Calculated properties

With HSE06 hybrid DFT, we obtain for Mn2IrO4 (space group Imma) (Imma atomic arrangement with 46% mixed pairs) (remark: not the ground state; doubtful: it includes the strain energy of another functional's geometry) a heat of formation of -1.3 eV/atom. With r2SCAN meta-GGA, we obtain for Pb2ZnMoO6 (space group I4/m) (remark: doubtful) a hole effective mass (harmonic mean over directions) of 0.600 mₑ. Calculations on Sr3Fe2O4Br2 (space group I4/mmm) (on the lattice of Sr3Fe2O4Cl2) with DFT (PBEsol) yield a total magnetic moment per atom of 0.6 μ_B/atom. With PET-OMat-S (machine-learned potential), we obtain for α-TiAu (-1% biaxial strain parallel to (001)) a strain energy of 1.882 meV atom⁻¹ and a mean in-plane stress σ∥ (positive = tensile) of -1.756 GPa. Calculations on BaPdBi2 (space group Cmcm) with DFT (PBEsol) yield a lowest ω_opt(Γ) (< 0 if imaginary) of 21.11 cm^-1. Calculations on CrIr7 (space group Fm-3m) with HSE06 hybrid DFT (remark: without LO-TO splitting) yield a highest phonon wavenumber at q = 0 (without LO–TO splitting) of 234 cm^-1. With HSE03, we obtain for ZrTi3S8 (space group C2/m) a calculated band gap Eg of 0.6 eV. With SCAN+rVV10, we obtain for VPt3Se6Te2 (space group P3m1) (+2% uniaxial strain along [11-20], other dimensions held) (remark: doubtful: the cells may differ in a second way, such as a distortion that only some of them made, so their differences needn't come from the stated change) a near-Fermi-level density of states (DOS, window half-width ≈ 0.4 eV) of 0.323 states/eV per atom. With SCAN+rVV10, we obtain for TaO2 (space group P-3m1) a cell volume per atom of 12 Å³/atom. Experimentally, TaO2 (I41/a) has a volume of 11.31 Å³/atom (diffraction). Calculations on IrSbP (space group P21/c) (+1.6% biaxial strain parallel to (001)) with SevenNet-0 (machine-learned potential) yield a strain energy of 4.272 meV atom⁻¹ and a mean in-plane stress σ∥ (positive = tensile) of 2.239 GPa. With HSE06 hybrid DFT, we obtain for HgMg3STe3 (space group R3m) a calculated band gap Eg of 1.3 eV. With MACE-MPA-0 (machine-learned potential), we obtain for Pd6PbSb (space group C2/m) (C2/m configuration) a bulk modulus of 137 GPa. With DFT-LDA, we obtain for VMo2TaSe8 (space group P3m1) (+1.5% strain applied along the [11-20] axis) a near-Fermi-level density of states (DOS, window half-width ≈ 0.4 eV) of 0.350 states/eV per atom, a spin polarization near the Fermi level of -6.14 % and a largest atomic spin magnetic moment of 0.748 Bohr magnetons. With MACE-MPA-0 (machine-learned potential), we obtain for BaPd2Si (space group Pmmn) a G_VRH of 18.12 GPa, a modulus of elasticity (Hill average) of 49.12 GPa, a Poisson's ratio νH in the Hill approximation of 0.355, a polycrystalline longitudinal elastic wave velocity vl of 3.479 km/s, a polycrystalline transverse sound velocity of 1.647 km/s and a Debye temperature ΘD from the average sound velocity of 192.6 K. Calculations on TiCu3 (space group Pmmn) with r2SCAN meta-GGA yield a cell volume per atom of 13 Å³/atom. Calculations on Mg2PN3 (space group Cmc21) (+2.4% biaxial strain parallel to (100)) with SCAN yield a hole effective mass (harmonic mean over directions) of 1.198 mₑ.